Computed values

r2SCANh predicts that trigonal silver indium gallium oxide (Ag2InGaO4) [#164] has a volume of 13.2 Å³/atom. DFT-r2SCAN predicts that orthorhombic niobium nitride (Nb3N2) [#71] has a volume of 12.4 Å³/atom. DFT-r2SCAN predicts that monoclinic barium titanium oxide (Ba2TiO4) [#14] has a volume of 17.8 Å³/atom. In experiments on it, the volume is 17.65 Å³/atom (diffraction). DFT-r2SCAN gives AuCrSe2 [R-3m] a volume of 22.5 Å³/atom. r2SCAN+rVV10 gives rhombohedral thallium lutetium sulfide (TlLuS2) [#166] a volume of 24.6 Å³/atom. r2SCAN+rVV10 predicts that orthorhombic Co3Ni13 intermetallic [#38] has a volume of 10.4 Å³/atom. DFT-r2SCAN predicts that cubic yttrium scandium oxide (Y3ScO) [#221] has a volume of 23.5 Å³/atom. DFT-r2SCAN predicts that hexagonal LaPd5 intermetallic [#191] has a volume of 18.4 Å³/atom. As measured, LaPd5 (P6/mmm) has a volume of 17.97 Å³/atom (diffraction). r2SCAN+rVV10 gives rhombohedral Sc2GeTe [#166] a volume of 23.1 Å³/atom. r2SCAN+rVV10 predicts that cubic zirconium tin oxide (Zr3SnO8) [#215] has a volume of 11.2 Å³/atom. HSEsol predicts that orthorhombic Cu8GeS6 has a volume of 15.5 Å³/atom. Measurements on it find a volume of 16.15 Å³/atom (293 K, diffraction). DFT-r2SCAN gives rhombohedral FeRh intermetallic [#166] a volume of 13.1 Å³/atom. Experimentally, FeRh (Pm-3m) has a volume of 13.41 Å³/atom (diffraction). r2SCAN+rVV10 predicts that Hf2NbTe2 [I4/mmm] has a volume of 24.0 Å³/atom. DFT-r2SCAN predicts that triclinic CaGeO3 [#2] has a volume of 13.5 Å³/atom. In experiments on it, the volume is 14.31 Å³/atom (diffraction). DFT-r2SCAN predicts that BaAg2F4 [Pnma] has a volume of 16.1 Å³/atom. DFT-r2SCAN predicts that orthorhombic PtSiSb [#61] has a volume of 19.5 Å³/atom. Measurements on PtSiSb (Pbca) find a volume of 18.99 Å³/atom (diffraction). r2SCAN+rVV10 gives rhombohedral SnGeO3 [#148] a volume of 14.6 Å³/atom. HSE06+D3 gives rhombohedral Sb2TeS2 [#160] a volume of 25.1 Å³/atom. r2SCAN+rVV10 predicts that rhombohedral bismuth tin selenide (Bi2Sn3Se6) [#166] has a volume of 27.9 Å³/atom. r2SCAN+U predicts that orthorhombic Fe2AlO5B [#55] has a volume of 9.5 Å³/atom. r2SCAN+rVV10 gives Cd2AsBr [I-42d] a volume of 30.6 Å³/atom. DFT-r2SCAN gives tetragonal gold germanide (Au3Ge) [#139] a volume of 17.7 Å³/atom. r2SCAN+U gives cubic strontium manganese titanium oxide (Sr4MnTi3O12) [#229] a volume of 11.7 Å³/atom. r2SCAN+rVV10 predicts that monoclinic Na2H4TeO6 [#15] has a volume of 10.1 Å³/atom. DFT-r2SCAN gives LaNi2Zn5 [Immm] a volume of 16.2 Å³/atom. DFT-r2SCAN gives rhombohedral lead tin selenide (PbSnSe2) [#166] a volume of 28.4 Å³/atom. r2SCAN+U gives BaSrFe4O8 [P-31m] a volume of 14.9 Å³/atom. When it is measured, the volume is 14.83 Å³/atom (diffraction). DFT-r2SCAN predicts that orthorhombic Cs2SiAs2 [#72] has a volume of 36.2 Å³/atom. Measurements on it find a volume of 35.06 Å³/atom (diffraction). DFT-r2SCAN gives tetragonal Li2Ag7Ga3 intermetallic [#139] a volume of 16.1 Å³/atom. r2SCAN+rVV10 gives hexagonal lanthanum palladium antimonide (LaPdSb) [#194] a volume of 25.2 Å³/atom. HSE06+D3 gives rhombohedral calcium bismuth selenide (CaBi2Se4) [#166] a volume of 26.8 Å³/atom. r2SCAN+rVV10 gives hexagonal barium magnesium copper phosphide (Ba2Mg2CuP3) [#194] a volume of 24.1 Å³/atom.